Computed values

1. MgBrI, sheet: HSE06 electron affinity χ 2.23 eV
2. α-tin(111) surface in Fd-3m, #227, 18.8 Å film, hydrogen-capped: PBE computed band gap E_g 0.00 eV; vs expt.: bulk Sn (Fd-3m): band gap 0 eV (at an unstated temperature)
3. orthorhombic germanium monoselenide, 2D form, 2 layers: rVV10 electron band mass 0.18 m0
4. ordered Ga0.75Al0.25As(010) surface in Cm, #8, 4.0 Å film: LDA average nearest-neighbor distance ⟨d_NN⟩ 2.382 Å, slab thickness d between the centres of the outermost atoms 2.479 Å, shortest nearest-neighbor distance 2.377 Å
5. Ga2AlN3 in Imm2: HSE06@PBE computed band gap E_g 3.54 eV; vs expt.: Ga2AlN3 (alloy, P63mc): band gap 4.09 eV (film, photoluminescence peak)
6. 1H-CaAlSi(11-20) surface, 6.3 Å film: PBE workfunction 4.00 eV
7. CaZn2Sb2 in P-3m1, #164: PBE DOS near E_F (about ±0.2 eV) 0.044 states/eV per atom
8. CoAuCuIn(110) surface in F-43m, #216, 4.3 Å film: LDA E_surf 1.35 J/m2
9. Cd2ZnS3(11-20) surface in P3m1, #156, 6.1 Å film: HSE06+D3(BJ) computed minimum vertical band gap 2.944 eV
10. ordered Hg0.25Zn0.75S in Cm, #8: PBEsol a 14.39 Å, cell length b 3.857 Å, unit-cell edge length c 6.718 Å, mass density 5.274 g/cc, average nearest-neighbor distance ⟨d_NN⟩ 2.346 Å, angle between the a and c axes of the conventional cell 117.5 °
11. CoNiGeSi(110) surface in Pmm2, #25, 6.7 Å film: PBEsol E_surf 1.30 J/m2
12. CsRbNa4B2O6 in Pmm2: MACE-MPA-0 (machine-learned potential) bulk modulus B 43 GPa
13. PtSSe in P-3m1, #164, S_i^{0} center, 24-atom cell: vdW-DF-C09 DOS near E_F (about ±0.4 eV) 0.183 states/eV per atom
14. alpha-cristobalite germania(001) surface in P41212, #92, 5.4 Å film: PBEsol E_surf 1.62 J/m2
15. GaYO3 in R-3c, #167: PBE electron band mass 0.49 m0
16. Cs2AgGaCl6 in P-3m1, #164: LDA stiffness matrix element C33 38.14 GPa, stiffness matrix element C44 1.63 GPa, Voigt-Reuss-Hill Poisson ratio ν_VRH 0.340